Simulation summary

With DFT (PBEsol), we obtain for a GaB$_{2}$N$_{3}$(100) slab in Imm2 (8.2 Å film) an ionization energy of 5.86 eV.
Calculations on a 2D sheet of Ge$_{2}$SSe in Pmc2$_{1}$ (1 layer) with rev-vdW-DF2 yield an ionization energy of 4.80 eV. In experiments on Ge2SSe (alloy, Pnma), the ionisation energy is 5.6 eV (XPS).
With DFT (PBEsol), we obtain for a rutile-type silicon dioxide(101) slab (6.8 Å film) an ionization energy of 7.12 eV. When SiO2 (amorphous) is measured, the ionisation energy is 9.4 eV.
With DFT (r2SCAN), we obtain for an aluminum arsenide(110) slab (4.0 Å film) an ionization energy of 5.95 eV. In experiments on AlAs (F-43m), the ionisation energy is 6 eV.
With DFT (r2SCAN), we obtain for the (11-20) surface of 2H-ScCuO2 in P63/mmc (6.4 Å film) an ionization energy of 4.34 eV.
With DFT (PBEsol), we obtain for a Rh2O3(II)-type indium(III) oxide(100) slab (11.9 Å film) an ionization energy of 5.89 eV. In experiments on In2O3 (Ia-3), the ionisation energy is 8.15 eV.
With DFT (PBEsol), we obtain for the (010) surface of Ga3P2As in Imm2 (17.5 Å film) an ionization energy of 5.09 eV.
Calculations on the (11$\bar{2}$0) surface of indium gallium aluminum phosphide InGaAlP$_{3}$ in P3m1 (7.9 Å film) with HSE03 yield an ionization energy of 5.79 eV.
Calculations on the (11$\bar{2}$0) surface of scandium indium oxide ScInO$_{3}$ in R3c (10.7 Å film) with vdW-DF-cx yield an ionization energy of 6.48 eV.
Calculations on a 2D sheet of BiSbSe$_{3}$ in R3m (2 layers) with r2SCAN+D3(BJ) (remark: doubtful) yield an ionization energy of 5.53 eV.
Calculations on a BYNO(110) slab in Fm$\bar{3}$m (12.0 Å film) with DFT (r2SCAN) yield an ionization energy of 5.41 eV.
Calculations on a 2D sheet of GeBi$_{2}$Te$_{4}$ with DFT (PBE) yield an ionization energy of 5.20 eV.
With DFT (PBE), we obtain for a 2D sheet of Bi$_{2}$InSbTe$_{6}$ (remark: doubtful) an ionization energy of 5.26 eV.
With DFT (PBE), we obtain for a SnGeO$_{4}$(001) slab in P2$_{1}$/c (7.7 Å film) an ionization energy of 7.21 eV.
Calculations on a Ga$_{2}$AsBi(11$\bar{2}$0) slab in R3m (8.4 Å film) with revPBE yield an ionization energy of 4.16 eV.
With DFT (PBEsol), we obtain for a Zn$_{5}$S$_{4}$Te(100) slab in I$\bar{4}$m2 (7.9 Å film) an ionization energy of 5.13 eV.
With PW91, we obtain for an Al$_{3}$PAs$_{2}$(010) slab in Imm2 (12.0 Å film) an ionization energy of 5.49 eV.
With DFT (PBEsol), we obtain for a sheet of HfTiS4 in P2/m (2 layers) an ionization energy of 6.22 eV.
With PBE+D3(BJ), we obtain for a (100)-cut slab of Mg$_{2}$Ge$_{3}$O$_{8}$ (about 10 Å thick (on the ordered crystal's own axes), with Zn for the outermost Mg) an ionization energy of 6.78 eV.
Calculations on a 2D sheet of rhombohedral bismuth(III) selenide in R$\bar{3}$m (3 layers) with r2SCAN+D4 yield an ionization energy of 5.66 eV.
Calculations on a sheet of InGaSe3 in R3m (1 layer) with DFT-LDA (remark: doubtful) yield an ionization energy of 6.31 eV.
With DFT (PBEsol), we obtain for V$_{Se}$[0] in a sheet of gallium(II) selenide (36-atom cell) an ionization energy of 5.55 eV.
With DFT-LDA, we obtain for an InBP$_{2}$(11$\bar{2}$0) slab in R3m (9.1 Å film) an ionization energy of 4.96 eV.
Calculations on a B3 titanium monocarbide(110) slab (5.0 Å film) with LAK yield an ionization energy of 3.54 eV.
With DFT (PBEsol), we obtain for the (11-20) surface of Hg2Zn3S4Se in R3m (7.9 Å film) an ionization energy of 5.94 eV.
Calculations on an AlB$_{3}$N$_{4}$(11$\bar{2}$0) slab in P3m1 (6.8 Å film) with hybrid DFT (HSE06) yield an ionization energy of 6.16 eV.
Calculations on a 2D sheet of Bi$_{2}$Sb$_{2}$S$_{3}$Te$_{3}$ with RPBE+D3 yield an ionization energy of 5.32 eV.
With DFT-LDA, we obtain for the (11-20) surface of InGaAsSb in R3m (6.4 Å film) an ionization energy of 4.98 eV.
Calculations on an antifluorite sodium selenide(110) slab (4.8 Å film) with DFT (PBE) yield an ionization energy of 4.37 eV.
Calculations on the (110) surface of sodium silver chloride NaAgCl$_{2}$ in P4/mmm (11.0 Å film) with DFT-LDA yield an ionization energy of 5.30 eV.
Calculations on a Si$_{2}$P$_{2}$O(010) slab in Cmc2$_{1}$ (6.4 Å film) with PBE0@PBE yield an ionization energy of 6.17 eV.
Calculations on a 2D sheet of Ga$_{2}$SeS in P3m1 (2 layers) with r2SCAN+D4 yield an ionization energy of 5.86 eV.